Computed values

Crystal & Space group & System & experimental value & Theory & Result \\
\hline
GeSSe & P-3m1, #164 & - & - & PBE+D3(BJ) & computed E$_{gap}$ 0.00 eV \\
α-B$_{6}$O & - & uniaxially strained by +1.6% along [1-100] & unstrained B6O (R-3m): volume = 7.34 Å³/atom (diffraction) & PET-MAD-S 1.6+D3(BJ) (machine-learned potential) & volume per atom 7.3 Å3/atom \\
In$_{3}$AlN$_{4}$ & R-3m, #166 & - & - & r²SCAN & volume per atom 11.5 Å3/atom \\
SnSi$_{5}$Ge$_{6}$ & Pmm2, #25 & +1.5% uniaxial deformation along [010], cell otherwise fixed & - & LDA & strain energy 2.434 meV atom⁻¹; uniaxial tensile stress (negative in compression) 2.373 GPa \\
wurtzite InAs & - & - & - & PBE & lowest zone-centre optic mode frequency (negative when imaginary) 39.57 cm^-1 \\
Si$_{5}$Ge$_{7}$ & Cm, #8 & under 2 GPa pressure & - & PBEsol & longest Si bond length in the first coordination shell 2.398 angstrom; relative volume change -2.338 % \\
Au$_{3}$In$_{5}$Sn$_{3}$Sb & Amm2, #38 & (001) plane strained biaxially by +1.5% & - & PBEsol & unit-cell edge length a 4.709 angstrom; length of lattice vector b 9.912 angstrom; unit cell dimension c 13.28 angstrom; mass per unit volume 8.802 g/cc; average nearest-neighbor distance 2.865 angstrom; shortest bond length from Sb to its first coordination sphere 3.047 angstrom \\
rhombohedral TiAlO3 & R3c, rhombohedral & uniaxial strain ∥ [1-100]: +3%, transverse dimensions constant & - & SevenNet-l3i5 (machine-learned potential) & strain energy 9.024 meV atom⁻¹; uniaxial tensile stress (negative in compression) 9.693 GPa \\
Cd$_{2}$SSe & P3m1, #156 & under 0.5 GPa pressure & - & HSE06@PBE & computed lowest direct bandgap 1.631 eV \\
HfN & P6$_{3}$/mmc, #194 & (0001) plane strained biaxially by -2% & unstrained HfN (Fm-3m): band gap = 0 eV (a metal, no gap) & PBEsol & computed E$_{gap}$ 0.00 eV \\
Ag2CoAl & P4/mmm & - & - & PBEsol & volume per atom 14.2 Å3/atom \\
Cd$_{4}$S$_{2}$SeTe & Cm, #8 & (001) plane strained biaxially by -3% & - & PET-OMat-S (machine-learned potential) & volume per atom 28.6 Å3/atom \\
Mg$_{3}$Cd$_{4}$HgTe$_{8}$ & Pm, #6 & - & - & GLLB-SC & computed E$_{gap}$ 1.78 eV \\
o-HfO$_{2}$ & Pca2$_{1}$, #29 & (001) plane strained biaxially by -1.5% & unstrained HfO2 (P21/c): volume = 11.53 Å³/atom (diffraction) & PBEsol & volume per atom 10.8 Å3/atom \\
H$_{3}$Cu$_{2}$O$_{3}$Cl & R-3m, #166 & (10-10) plane strained biaxially by +1.6% & unstrained H3Cu2O3Cl (R-3m): a = 6.827, c = 14.041 Å (diffraction) & r²SCAN & unit cell dimension c 13.97 angstrom; average nearest-neighbor distance 1.332 angstrom \\
SnSe$_{2}$O$_{6}$ & Pa-3, #205 & - & - & HSE06@PBE & computed lowest direct bandgap 4.737 eV \\